DFT results

Mn<sub>3</sub>Pb intermetallic in Fm-3m; HISS (remark: not the ground state); V/N 22.1 Å³ per atom
Sn<sub>4</sub>Ge<sub>2</sub>SeTe<sub>5</sub> in P3m1; PET-OMat-S (machine-learned potential); V/N 30.8 Å³ per atom
ordered PtSe<sub>0.5</sub>S<sub>0.5</sub> in Fmmm, -1.5% uniaxial strain along [100]; DFT (LDA); V/N 19.1 Å³ per atom
zincblende mercury(II) telluride, -1% uniaxial strain along [110]; PET-MAD-S 1.6 (machine-learned potential); V/N 35.5 Å³ per atom [experimental value: unstrained HgTe (F-43m): volume = 34.01 Å³/atom (diffraction)]